Calculated properties

NaInP2O7 (P21/c) by evGW0 from r²SCAN → least direct gap by evGW0 7.87 eV
BaCdOS (P63mc) by r²SCAN → volume 23.9 Å³ per atom
four-coordinate F adjacent to Sr in HfO2 (Δμ(O) = −1 eV) by VASP (HSE06 single points, Freysoldt) (remark: Fermi level 2 eV below the conduction edge) → formation energy 0.100 eV
TaCo2Ni intermetallic (Ama2) by r²SCAN (remark: the magnetic order is undecided) → net moment 0.00 μB per atom
Rb3KNb4N8 (rubidium potassium niobium nitride) (P212121) by r²SCAN → density 4.25 g/cm³, energy above competing phases 0 meV/atom, cohesive energy 5.19 eV/atom
threefold-coordinated oxygen vacancy adjacent to Sc and Al in 4.4 nm HfO2 on 3.7 nm SiO2 by VASP (HSE06 single points, Freysoldt) → binding energy 2.02 eV, memory window 2.64 V, log10 of the retention time in s 6.33, log10 of the erase time in s -3.69
Li2BeCl4 (lithium beryllium chloride) (Fd-3m) by evGW0 from r²SCAN → least direct gap by evGW0 9.31 eV
In2AlAsSe3 (Cm) by HSE06+D3 → volume 26.2 Å³ per atom
LaCuSi (lanthanum copper silicide) (I41md) by r²SCAN → volume 21.4 Å³ per atom [experiment: LaCuSi (P63/mmc): volume 21.41 Å³/atom (diffraction)]
−1%-strained surface terminated by NC–Si–NH–Si(O)–PH2 dimers by GGA-PBE → strain and crowding energy 1.35 eV per dimer, ionisation energy 5.70 eV
H|Si1Ge1|H with 6×10¹² holes per cm² by our DFT code (LDA, rigid bands) → Stark shift of the gap -20 meV, gate voltage -0.670 V, capacitance-equivalent thickness 1.77 nm
ZnTe, doped with 10^18.3 cm⁻³ As, grown at 1000 °C with anion share 0.3 and 10^−1 bar of hydrogen, annealed at 500 °C by VASP (PBEsol) → log10 of the holes per cm³ 18.71, acceptor level 0.0447 eV, log10 of the solubility per cm³ 20.43, supersaturation -0.982 eV
Ca2(PO4)I (Pbcm), gap: G0W0, wavelength: 589, thickness: 500 by r²SCAN with independent particles and G0W0's gap, at long wavelengths → long-wave refractive index by independent particles 1.80, long-wave birefringence by independent particles 0.033
Re47Pt intermetallic (P-62m) by r²SCAN → energy of formation -0.01 eV per atom
RbLuSe2 (rubidium lutetium selenide) (R-3m) by r²SCAN+rVV10 → energy of formation -1.97 eV per atom
Tb3Al6C6H2 (R-3m), face: (1 0 1) by r²SCAN → share of the equilibrium shape on its main form of face 47 %, elongation of the equilibrium shape 1
BaSn intermetallic (Cmcm) by GGA-PBE → density 5.28 g/cm³, energy above competing phases -53 meV/atom, cohesive energy 3.24 eV/atom, states at Fermi level 0.35 per eV per atom
BaMo2As2 (barium molybdenum arsenide) (P-3m1) by r²SCAN → density 6.80 g/cm³, cohesive energy 4.25 eV/atom, states at Fermi level 0.86 per eV per atom
ZnTe, doped with 10^18.2 cm⁻³ As, grown at 500 °C with anion share 0.51 and 10^−1 bar of hydrogen, annealed at 250 °C by our DFT code (r²SCAN) (remark: an upper limit) → log10 of the compensating charge per cm³ 12
NdNi2SnSb (neodymium nickel tin antimonide) (P4/nmm) by r²SCAN → density 8.53 g/cm³, energy above competing phases 11 meV/atom, states at Fermi level 0.43 per eV per atom
CsNaS (cesium sodium sulfide) (P4/nmm) by r²SCAN+rVV10 → net moment 0.00 μB per atom
CuGaO2:Mg ([Mg] = 10^18.5 cm⁻³, growth temperature 1100 °C, anion share 1, Cu share 1) by our DFT code (r²SCAN) → log10 of the solubility per cm³ 21.49
BrCuO2Sr2 (R-3m), (10-14) face by r²SCAN+rVV10 → ionization potential 3.85 eV
CoMnFe2N4 (cobalt manganese iron nitride) (I-42m) by r²SCAN → net moment 0.00 μB per atom